Ce7Rh3 in P63mc | r2SCAN | mean atomic volume 26.9 Å³/atom
Y(OH)2F in P21/m | r2SCAN | mean atomic volume 9.6 Å³/atom
triclinic C₇H₅BrCl₂O₂ in P1̄, No. 2 | r²SCAN+rVV10 | mean atomic volume 12.4 Å³/atom
tetragonal Mg₃(SO₄)₂(OH)₂ in P4₃2₁2, No. 96 | r2SCAN | mean atomic volume 10.6 Å³/atom [experiment: volume = 10.53 Å³/atom (293 K, diffraction)]
Sc3Pu(BO3)4 in C2 | r2SCAN | mean atomic volume 11.0 Å³/atom
monoclinic NiAuZn in Cm, No. 8 | r2SCAN | mean atomic volume 13.7 Å³/atom
TlRu2(P2O7)2 in P-1 | r2SCAN | mean atomic volume 12.7 Å³/atom
La4Mg3In in R-3m | r2SCAN | mean atomic volume 31.2 Å³/atom
triclinic HgBe₂In₂I₆ in P1̄, No. 2 | r²SCAN+rVV10 | mean atomic volume 35.1 Å³/atom
triclinic C₁₄H₃₂CaN₁₀O₁₆ in P1̄, No. 2 | r²SCAN+rVV10 | mean atomic volume 8.8 Å³/atom
orthorhombic Sc₂W₃O₁₂ | r2SCAN | mean atomic volume 18.4 Å³/atom [experiment: volume = 18.18 Å³/atom (200 K, diffraction)]
Y2Ir3PdSi4 in P-4m2 | r2SCAN | mean atomic volume 16.7 Å³/atom
trigonal ordered Cs₁.₅Rb₀.₅MoS₄ in P3̄m1, No. 164 | r²SCAN+rVV10 | mean atomic volume 34.2 Å³/atom
orthorhombic SrY₂AgAu₂In₃ in Amm2, No. 38 | r2SCAN | mean atomic volume 23.9 Å³/atom
cubic AgHfF₆ in Fm3̄m, No. 225 | r2SCAN | mean atomic volume 18.6 Å³/atom
tetragonal La₅YMg₂ in I4/mmm, No. 139 | r2SCAN | mean atomic volume 33.9 Å³/atom
monoclinic ErNiO₃ in P2₁/c, No. 14 | r²SCAN+U | mean atomic volume 10.4 Å³/atom [experiment: volume = 10.52 Å³/atom (diffraction)]
TeF4 in P212121 | r²SCAN+rVV10 | mean atomic volume 15.2 Å³/atom
monoclinic Ag₂Se₂O₇ in C2/m, No. 12 | r2SCAN | mean atomic volume 15.2 Å³/atom
monoclinic K₃CeCu₂Cl₉ in C2/m, No. 12 | r²SCAN+rVV10 | mean atomic volume 26.0 Å³/atom
Au2Zn3 in P-3m1 | r2SCAN | mean atomic volume 17.2 Å³/atom
V2NiGe in P21/m | r2SCAN | mean atomic volume 12.7 Å³/atom
RbFeBP2O8(OH) in P21/c | r²SCAN+U | mean atomic volume 12.5 Å³/atom
LiGeBS4 in I-4 | r2SCAN | mean atomic volume 19.1 Å³/atom
monoclinic TlI₂Br₆ in C2/c, No. 15 | r²SCAN+rVV10 | mean atomic volume 35.6 Å³/atom
hexagonal SmMgTl in P6̄2m, No. 189 | r2SCAN | mean atomic volume 26.3 Å³/atom [experiment: volume = 25.92 Å³/atom (diffraction)]
Pb2BiInS5 in Cmc21 | r²SCAN+rVV10 | mean atomic volume 24.7 Å³/atom
monoclinic HfTaO₃N in P2₁, No. 4 | r2SCAN | mean atomic volume 11.2 Å³/atom
carlinite (Tl₂S) | r²SCAN+rVV10 | mean atomic volume 28.9 Å³/atom [experiment: volume = 28.71 Å³/atom (diffraction)]
orthorhombic TbDyS₂Cl₂ in Pmm2, No. 25 | r²SCAN+rVV10 | mean atomic volume 26.5 Å³/atom
Ag10In3 in P63/m | r2SCAN | mean atomic volume 18.2 Å³/atom
CaSn(SO4)2 in P-3m1 | r2SCAN | mean atomic volume 14.8 Å³/atom